Calculated properties

Al₂ScYN₄ (space group R-3m) | DFT (PBEsol) | ΔH_f: -1.52 eV atom⁻¹
Hf₂CSi (space group Pmc2₁) | MACE-MPA-0 (machine-learned potential) | ΔH_f: -0.36 eV atom⁻¹
Ge₃STe₂ (space group Cm) | SevenNet-l3i5 (machine-learned potential) | ΔH_f: -0.13 eV atom⁻¹
MgCd2Zn2Te5 (space group R3m) | DFT (PBEsol) | ΔH_f: -0.46 eV atom⁻¹
AlGa2As3 (space group P3m1) | r²SCAN+D3(BJ) (remark: doubtful: it includes the strain energy of another functional's geometry) | ΔH_f: -0.49 eV atom⁻¹
ReHf₂WSe₈ (space group Pmm2) | PBE+D3(BJ) | ΔH_f: -0.75 eV atom⁻¹
MnSiSb₂ (space group P3m1) | DFT-LDA (remark: doubtful: it includes the strain energy of another functional's geometry) | ΔH_f: 0.42 eV atom⁻¹
TiGaCl6 (space group R3), sheet, 1 layer | MACE-MPA-0 (machine-learned potential) (remark: doubtful: it includes the strain energy of another functional's geometry) | ΔH_f: -1.45 eV atom⁻¹
Sn₂Cd₂AsP₃ (space group C2) | DFT-LDA | ΔH_f: -0.07 eV atom⁻¹
AlNbN₂ (space group P-3m1) | DFT-LDA | ΔH_f: -1.44 eV atom⁻¹
Ba₂ZnPBi (space group Ima2) | DFT (PBEsol) | ΔH_f: -0.83 eV atom⁻¹
TaNbC2 (space group R-3m) | DFT (PBE) | ΔH_f: -0.64 eV atom⁻¹
Sn₄Te₃S₃Se₂, 2D form | PET-OMAD-S (machine-learned potential) | ΔH_f: -0.24 eV atom⁻¹
BaSnF4 (space group P4/nmm) | PBEsol+D3 (remark: doubtful: it includes the strain energy of another functional's geometry) | ΔH_f: -3.12 eV atom⁻¹
NbAs (space group I41md) | DFT-LDA (remark: doubtful: it includes the strain energy of another functional's geometry) | ΔH_f: -0.76 eV atom⁻¹
SnSi₇Ge₃C₅ (space group Cm) | DFT-LDA | ΔH_f: 0.38 eV atom⁻¹
In₈CuCoPd₂ (space group P422) | DFT (PBE) | ΔH_f: -0.18 eV atom⁻¹
LaYO3 (space group C2/m) | MACE-MPA-0 (machine-learned potential) | ΔH_f: -3.60 eV atom⁻¹
ZnAlGaSe4 (space group I-4) | DFT (PBEsol) | ΔH_f: -0.71 eV atom⁻¹
La₂Zr₂O₇ (lanthanum zirconate) (space group Fd-3m) | revPBE (remark: doubtful: it includes the strain energy of another functional's geometry) | ΔH_f: -3.52 eV atom⁻¹; vs experimental value: formation enthalpy -4102 kJ/mol (powder, 298 K, high-temperature oxide melt drop solution calorimetry)
SnGe₇Se₅S₃ (space group Pm) | rev-vdW-DF2 | ΔH_f: -0.33 eV atom⁻¹
FeWCoNi (space group Cmme) | MACE-MPA-0 (machine-learned potential) | ΔH_f: -0.02 eV atom⁻¹
CuPt-ordered AlGaAs₂ | DFT (PBEsol) | ΔH_f: -0.37 eV atom⁻¹
FeNi2LiAl2 (space group Pm) | MACE-MPA-0 (machine-learned potential) | ΔH_f: -0.33 eV atom⁻¹